DFT results

With MS-PBEl, we obtain for ZnCd4S2Se3 (R3m) a formation energy per atom of -0.57 eV atom⁻¹.
Calculations on rhombohedral InTe (R-3m) with PET-OMat-S+D3(BJ) (machine-learned potential) yield a formation energy per atom of -0.29 eV atom⁻¹. Measurements on InTe (I4/mcm) find a formation enthalpy of -71.2 kJ/mol (298.15 K, direct synthesis in a calorimetric bomb).
Calculations on CsRbCd2Sb2 (P4mm) with PBEsol yield a formation energy per atom of -0.39 eV atom⁻¹.
With WC, we obtain for orthorhombic BaSBr (Immm) (remark: doubtful: it includes the strain energy of another functional's geometry) a formation energy per atom of -1.90 eV atom⁻¹.
With rVV10, we obtain for Mg2CdZnO4 (Pmmm) a formation energy per atom of -2.04 eV atom⁻¹.
Calculations on PbZn4S3Se2 (C2/m) with LDA (remark: doubtful: it includes the strain energy of another functional's geometry) yield a formation energy per atom of -0.53 eV atom⁻¹.
With r2SCAN, we obtain for tetragonal BeZn3S4 (I-42m) a formation energy per atom of -1.05 eV atom⁻¹.
With PBEsol, we obtain for orthorhombic LuZr3 (Pmm2) a formation energy per atom of 0.01 eV atom⁻¹.
With RPA@r²SCAN, we obtain for hexagonal ScSeH (P-6m2) a formation energy per atom of -1.39 eV atom⁻¹.
Calculations on trigonal Be5CdTe6 (P31m) with rMS-RPBEl yield a formation energy per atom of -0.40 eV atom⁻¹.
With PET-OMAD-S (machine-learned potential), we obtain for In5Al2Sb3As4 (R3m) a formation energy per atom of -0.15 eV atom⁻¹.
Calculations on hexagonal Pd3Al (P6_3/mmc) with AM05 (remark: doubtful: it includes the strain energy of another functional's geometry) yield a formation energy per atom of -0.61 eV atom⁻¹.
With PET-OMAD-S (machine-learned potential), we obtain for MgCd2Se3 (Cmc21) a formation energy per atom of -0.78 eV atom⁻¹.
Calculations on tetragonal MgLa4Zn (P4/mmm) with r2SCAN yield a formation energy per atom of -0.13 eV atom⁻¹.
With MACE-MPA-0 (machine-learned potential), we obtain for cubic NiSn2 (Fm-3m) a formation energy per atom of -0.17 eV atom⁻¹.
Calculations on tetragonal ScMgPd6 (P4/mmm) with LDA yield a formation energy per atom of -0.68 eV atom⁻¹.
With MACE-MPA-0 (machine-learned potential), we obtain for trigonal Pd2Tl3 (P-3m1) a formation energy per atom of -0.12 eV atom⁻¹.
With PET-OMAD-S (machine-learned potential), we obtain for tetragonal CaV2Ga4 (I4/mmm) a formation energy per atom of -0.36 eV atom⁻¹.
With r²SCAN+D3(BJ), we obtain for rhombohedral Y2CBr2 (R-3m) a formation energy per atom of -1.71 eV atom⁻¹.
With SevenNet-l3i5 (machine-learned potential), we obtain for tetragonal CdZnGe2Sb4 (I-4) a formation energy per atom of 0.01 eV atom⁻¹.
With BEEF-vdW, we obtain for rhombohedral TaBS (R-3m) a formation energy per atom of -0.95 eV atom⁻¹.
With WC, we obtain for hexagonal WSn (P6/mmm) (remark: doubtful: it includes the strain energy of another functional's geometry) a formation energy per atom of 0.35 eV atom⁻¹.
Calculations on orthorhombic WTiSiGe (Pmm2) with r²SCAN+rVV10 (remark: doubtful: it includes the strain energy of another functional's geometry) yield a formation energy per atom of -0.19 eV atom⁻¹.
With rVV10, we obtain for rhombohedral Na2ScO6Br (R-3) a formation energy per atom of -1.35 eV atom⁻¹.
With rVV10, we obtain for Hf2SnSe5Te (Cm) a formation energy per atom of -0.86 eV atom⁻¹.
Calculations on tetragonal RhIn2 (P4/mmm) with RPA@r²SCAN (remark: doubtful: it includes the strain energy of another functional's geometry) yield a formation energy per atom of -0.36 eV atom⁻¹.
With vdW-DF3-opt2, we obtain for orthorhombic Ta2CSi (Pmc2_1) a formation energy per atom of -0.18 eV atom⁻¹.
With SCAN, we obtain for triclinic Cr8MgGa (P-1) (remark: doubtful: it includes the strain energy of another functional's geometry) a formation energy per atom of 0.15 eV atom⁻¹.
With SCAN, we obtain for tetragonal Al3P2As (I-4m2) (remark: doubtful: it includes the strain energy of another functional's geometry) a formation energy per atom of -0.71 eV atom⁻¹.
Calculations on orthorhombic TiMo3CN (Imm2) with vdW-DF-cx (remark: doubtful: it includes the strain energy of another functional's geometry) yield a formation energy per atom of -0.60 eV atom⁻¹.
With MACE-MPA-0 (machine-learned potential), we obtain for orthorhombic Ta2NbV3Mn6 (Cmmm) a formation energy per atom of -0.25 eV atom⁻¹.
With PBEsol, we obtain for orthorhombic In6P5As (C222) a formation energy per atom of -0.21 eV atom⁻¹.